{"formula": "ordered Sn0.5Ge0.5S", "sg": "#26", "case": "lattice parameters set to SnGeSe2 values", "xc": "rev-vdW-DF2", "theoretical bandgap [eV]": 1.37}
{"formula": "Mg4Hg2SeSTe4", "sg": "C2", "xc": "PBEsol", "theoretical bandgap [eV]": 0.93}
{"formula": "NaBiS2", "sg": "Cccm", "xc": "PBEsol", "density ρ [g/cc]": 5.313, "average nearest-neighbor distance [Å]": 2.815, "cell length a [Å]": 8.034, "lattice parameter b [Å]": 11.53, "c lattice constant [Å]": 7.990}
{"formula": "3C-carborundum", "case": "(110) biaxial strain, ε = -3%", "xc": "r²SCAN", "theoretical bandgap [eV]": 1.27, "measured": "unstrained SiC (3C, F-43m): band gap 2.2 eV (298 K)"}
{"formula": "ordered Ga0.75Al0.25N", "sg": "#8", "case": "(100) biaxial strain, ε = +2%", "xc": "PBE", "cell length a [Å]": 11.74, "lattice parameter b [Å]": 3.259, "c lattice constant [Å]": 5.643, "density ρ [g/cc]": 5.125, "average nearest-neighbor distance [Å]": 1.953, "minimum distance from Al to its nearest neighbors [Å]": 1.921}
{"formula": "layered alpha-lithium aluminium oxide", "xc": "HSE06@PBE", "theoretical bandgap [eV]": 8.32}
{"formula": "stannic selenide", "case": "2D form, in-plane strain: +6%, biaxial", "xc": "r²SCAN", "theoretical bandgap [eV]": 1.21}
{"formula": "Ta4AlTe4Se4", "sg": "F-43m", "xc": "LAK", "remark": "doubtful: the average over energy may be far from the value at the Fermi level itself, and can even change the other way", "electronic density of states near the Fermi level (within about 0.4 eV) [states/eV per atom]": 0.583}
{"formula": "ordered Sc0.25Al0.75N", "sg": "#156", "xc": "HSE06", "theoretical bandgap [eV]": 4.35}
{"formula": "BaTiAg2Sb4", "sg": "P4mm", "xc": "LDA", "theoretical bandgap [eV]": 0.00}
{"formula": "L12 Ag3Au", "sg": "#221", "xc": "r²SCAN", "electronic density of states near the Fermi level (within about 0.2 eV) [states/eV per atom]": 0.247, "mean carrier speed at the Fermi energy [10⁵ m/s]": 11.39}
{"formula": "PbSi3CGe3", "sg": "#160", "case": "at a pressure of 6 GPa", "xc": "GFN1-xTB (tight binding)", "electronic density of states near the Fermi level (within about 0.2 eV) [states/eV per atom]": 0.230}
{"formula": "BiSbSe2Te", "case": "sheet, +2% biaxial strain in its plane", "xc": "LDA", "remark": "without LO-TO splitting", "top zone-centre optical mode [cm-1]": 182}
{"formula": "V3GeTe5Se", "sg": "#42", "xc": "PBE", "remark": "doubtful: the k-points may have missed a band edge, or a crossing of bands", "hole conductivity effective mass (directional harmonic mean) [m₀]": 3.182}
{"formula": "cesium manganese nickel fluoride (Cs4MnNi3F12)", "sg": "#166", "xc": "PBE", "largest atomic spin magnetic moment [Bohr magnetons]": 4.961}
{"formula": "zircon-type LuPO4", "sg": "I41/amd", "xc": "PBEsol", "density ρ [g/cc]": 6.524, "average nearest-neighbor distance [Å]": 1.665, "cell length a [Å]": 6.795, "c lattice constant [Å]": 5.951, "average distance from the Lu site to its 8 nearest neighbors [Å]": 2.295, "measured": "density 6.53 g/cm³, a = 6.783, c = 5.947 Å (diffraction)"}
{"formula": "K3Sb", "sg": "P63/mmc", "xc": "PET-OMAD-S (machine-learned potential)", "lowest optical-branch frequency at the BZ center (negative for an imaginary mode) [cm-1]": 35.27}
{"formula": "LaGe2TaO6", "sg": "#123", "xc": "PBEsol", "cell volume per atom [Å³/atom]": 15.3}
{"formula": "hafnium ruthenium cobalt arsenide (Hf3Ru2CoAs3)", "sg": "#38", "case": "(001) biaxial strain, ε∥ = +1.5%, ε⊥ = 0", "xc": "PBE", "electronic density of states near the Fermi level (within about 0.2 eV) [states/eV per atom]": 0.514, "E_strain [meV per atom]": 8.963, "average in-plane normal stress (+ tensile, − compressive) [GPa]": 6.061}
{"formula": "CsNaF2", "sg": "R-3m", "xc": "revPBE", "K0 [GPa]": 27}
{"formula": "Ru2SiO", "sg": "#187", "xc": "MACE-MPA-0 (machine-learned potential)", "formation energy from the elements [eV atom⁻¹]": -0.34}
{"formula": "ordered ZrS1.8Se0.2", "sg": "#156", "xc": "PBE+D3(BJ)", "formation energy from the elements [eV atom⁻¹]": -1.63}
{"formula": "RuCu2", "sg": "Fm-3m", "case": "on the lattice of CoCu2", "xc": "PBE", "magnetic moment per atom [μB per atom]": 0.58}
{"formula": "HfSi2CGe2", "sg": "#156", "xc": "PBEsol", "density ρ [g/cc]": 6.720, "average nearest-neighbor distance [Å]": 2.206, "cell length a [Å]": 3.129, "c lattice constant [Å]": 11.42, "average distance from the Hf site to its 10 nearest neighbors [Å]": 2.989}